{"compound": "Sn2Zn2SbP3", "space_group": "C2", "method": "HSE06", "computed band gap E_g [eV]": 1.06}
{"compound": "Ti8C4O3", "space_group": "R-3m", "system": "(01-12) surface", "method": "RPBE", "ΔE_N (RPBE) [eV]": -2.69}
{"compound": "Cs12Pb11ZnBr24Cl12", "space_group": "P1", "method": "HSEsol", "formation energy [eV/atom]": -1.47}
{"compound": "Ba2YInSe5", "space_group": "Cmc21", "method": "r²SCANh", "computed minimum direct energy gap [eV]": 2.20, "computed band gap with SOC [eV]": 2.09, "calculated density [g cm⁻³]": 5.31, "signed distance to the hull of all other phases (positive above) [meV per atom]": -3, "expt.": "band gap = 2.31 eV (powder, diffuse reflectance)"}